## NaAgTl2S2Se2 in C2
DFT-HSE06 results
average electron effective mass: 0.14 m_0

## ThCr2Si2-type Co2LaP2 in I4/mmm, at 6 GPa
DFT-PBEsol results
mean density of states in a window of roughly ±0.2 eV centred on E_F: 0.738 states/eV per atom
degree of spin polarisation around E_F: 39.23 %
largest local spin magnetic moment μ_spin: 0.401 μ_B
experimental value: Co2LaP2 (tetragonal ThCr2Si2-type, I4/mmm) at ambient pressure: ordered moment 0.44 μB (for Co, neutron powder diffraction)